First-principles data

Task: estimate the r2SCAN meta-GGA result for tetragonal LaTeCl in P4/nmm.
Answer: cell volume per atom 28.8 Å³/atom

When TaS2 (P63/mmc) is measured, the volume is 19.18 Å³/atom (diffraction).
Q: What does r2SCAN meta-GGA give for hexagonal tantalum disulphide in P6$_{3}$/mmc (no spin)?
A: The cell volume per atom is 20.4 Å³/atom.

Q: What does r2SCAN+rVV10 give for a (0 1 0)-oriented orthorhombic Zr$_{2}$Ga$_{2}$SiTe surface in Cmcm?
A: The surface formation energy is 0.39 J m-2.

Task: estimate the r2SCAN+rVV10 result for tetragonal LiGaGeO$_{4}$ in P4$_{1}$22.
Answer: crystallographic density D$_{x}$ 5.36 g/cm³, formation energy ΔE$_{cp}$ relative to the most competing phases 5 meV per atom and atomization energy per atom 4.99 eV atom⁻¹

Q: What does DD-r2SCANH with spin-orbit coupling give for orthorhombic Mo$_{3}$N$_{2}$S$_{6}$ in Amm2?
A: The DD-r²SCANH direct–fundamental gap difference E$_{g}$,dir − E$_{g}$ is 0.00 eV.

Task: estimate the HSE06+D3 result for Cu3TaTe2Se2 in P3m1.
Answer: magnetic moment 0.00 μ_B/atom

Task: estimate the r2SCAN+rVV10 result for trigonal bismuth tin iodide (BiSnI) in P3m1 (no spin).
Answer: E$_{f}$ -0.11 eV atom⁻¹

Q: What does r2SCAN meta-GGA give for cubic rhodium germanide (Rh$_{3}$Ge$_{7}$) in Im$\bar{3}$m?
A: The E$_{f}$ is -0.26 eV atom⁻¹.

Task: estimate the r2SCAN+rVV10 result for monoclinic Sc$_{3}$Te$_{4}$I in Cm.
Answer: cell volume per atom 31.3 Å³/atom

Q: What does our DFT code (PBEsol) give for Si: the Si(001) surface with 1 B and 3 Ge added, and 1 Si removed, structure 0b4522?
A: The energy relative to the starting structure is -1.98 eV.

Q: What does VASP (PBEsol with hybrid band edges) give for the 4H polytype of SiC containing 10^20.15 Ga dopant atoms/cm³ after growth at 1600 °C with anion share 1?
A: The thermodynamic supersaturation is 1.10 eV.

Experimentally, Sn (A5, I41/amd) has a work function of 4.31 eV (photoelectric).
Task: estimate the DFT (PBE) result for a (1 1 1) slab of gray tin (elemental tin).
Answer: E$_{vac}$ − E$_{F}$ 4.34 eV

Q: What does VASP (PBEsol) give for 3C-SiC grown at T = 1600 °C with anion share 1 and doped with Al to a concentration of 10^20.15 cm^-3?
A: The log₁₀(p/cm⁻³) is 20.15, the log₁₀(solubility/cm⁻³) is 20.08 and the thermodynamic supersaturation is 0.0426 eV.

Q: What does r2SCAN meta-GGA give for monoclinic Si$_{4}$O$_{7}$Br$_{2}$ in C2?
A: The magnetic moment is 0.00 μ_B/atom.

Task: estimate the DFT code (PBEsol) result for SiO2: α-quartz with 1 O and 3 H added, and 1 Si removed, structure 4ad7e1.
Answer: energy relative to the starting structure -0.02 eV

Task: estimate the r2SCAN meta-GGA result for tetragonal Mg$_{10}$Pd$_{9}$Au$_{2}$ intermetallic in I4/mmm.
Answer: crystallographic density D$_{x}$ 7.91 g/cm³, atomization energy per atom 3.58 eV atom⁻¹ and D(E$_{F}$) 0.295 per eV per atom

Q: What does r2SCAN meta-GGA give for Ba2(BH4)P in P63mc?
A: The formation energy ΔE$_{cp}$ relative to the most competing phases is 11 meV per atom.

Q: What does PET-MAD give for a (1 0 1) slab of orthorhombic LaCuGa intermetallic in Pnma?
A: The machine learning force field (MLFF) energy of nondissociative N$_{2}$ adsorption at MLFF-relaxed geometries is -0.60 eV.

Task: estimate the r2SCAN+rVV10 result for tetragonal titanium antimonide (Ti$_{2}$Sb) in I4/mmm.
Answer: largest atomic magnetic moment 0.62 μB, saturation magnetization 0.00 T, absolute value of the spin polarization at E$_{F}$ 0.0 % and energy of the lowest non-ferromagnetic order relative to the ferromagnetic state -4 meV per magnetic atom

Q: What does r2SCAN meta-GGA give for Li2AuGa3 in P3m1?
A: The magnetic moment is 0.00 μ_B/atom.

Task: estimate the DFT (PBE) result for a (0001) slab of rhombohedral SrCu$_{2}$Ga intermetallic in R$\bar{3}$m.
Answer: surface formation energy 0.73 J m-2

Q: What does learned potential, on a structure that it relaxed and DFT didn't give for a (1 1 3) slab of orthorhombic Er$_{2}$NiSn$_{6}$ intermetallic in Amm2?
A: The adsorption energy of atomic hydrogen with the structure optimized and evaluated by a machine-learning potential is -0.37 eV, the MLIP adsorption energy of CH$_{3}$ (MLIP-relaxed structure) is 0.31 eV and the adsorption energy difference E$_{ads}$(H) − E$_{ads}$(CH$_{3}$) from MLIP relaxations is -0.68 eV.

Q: What does HSE06 hybrid DFT give for tetragonal lithium indium iodide (LiInI$_{2}$) in I4$_{1}$/amd?
A: The calculated minimum direct energy gap is 2.14 eV.

Q: What does r2SCAN meta-GGA give for Cs2Na3GdO4 in Ibam (remark: the magnetic order is undecided)?
A: The largest atomic magnetic moment is 6.80 μB, the saturation magnetization is 0.40 T and the energy of the lowest non-ferromagnetic order relative to the ferromagnetic state is 0.0 meV per magnetic atom.

Task: estimate the PBE-D3 result for N$_{2}$ adsorbed on NaF(001) under +2% strain.
Answer: distance from the adsorption site 2.69 Å and ΔE$_{vac}$ -0.033 eV

Task: estimate the DFT (PBEsol) result for HfN/HfO$_{2}$/SiO$_{2}$ (t_HfO$_{2}$ = 2.1 nm, t_SiO$_{2}$ = 0.5 nm, O plane with 3 N, contact plane with 4 W).
Answer: ideal work of separation 7.30 J m-2

Q: What does our DFT code (r2SCAN) give for zinc-doped GaSe (10^16.6 cm⁻³) codoped with oxygen (10^16 cm⁻³) and grown at T = 575 °C with anion share 1 (remark: an upper limit)?
A: The log10 of the number of compensating elementary charges per cm³ is 12.

Task: estimate the optB86b-vdW result for a (1 1 $\bar{1}$)-oriented monoclinic PbOF surface in P2/c (remark: may be polar).
Answer: surface formation energy 0.56 J m-2

Q: What does r2SCAN meta-GGA give for tetragonal BaScPd$_{2}$ intermetallic in P4/nmm?
A: The cell volume per atom is 29.9 Å³/atom.

Q: What does r2SCAN meta-GGA give for orthorhombic lanthanum iridium boride (LaIr$_{2}$B$_{2}$) in Fddd?
A: The cell volume per atom is 15.3 Å³/atom.

Task: estimate the VASP (PBEsol) result for WS$_{2}$–MoS$_{2}$ alloy (5% MoS$_{2}$) doped with Nb to 10^20.25 cm⁻³ and grown at 900 °C at anion share 0.7.
Answer: log₁₀(p/cm⁻³) 20.25 and thermodynamic supersaturation -0.317 eV

Q: What does r2SCAN+rVV10 give for tetragonal CdBeSiSe$_{4}$ in I$\bar{4}$?
A: The E$_{f}$ is -0.62 eV atom⁻¹.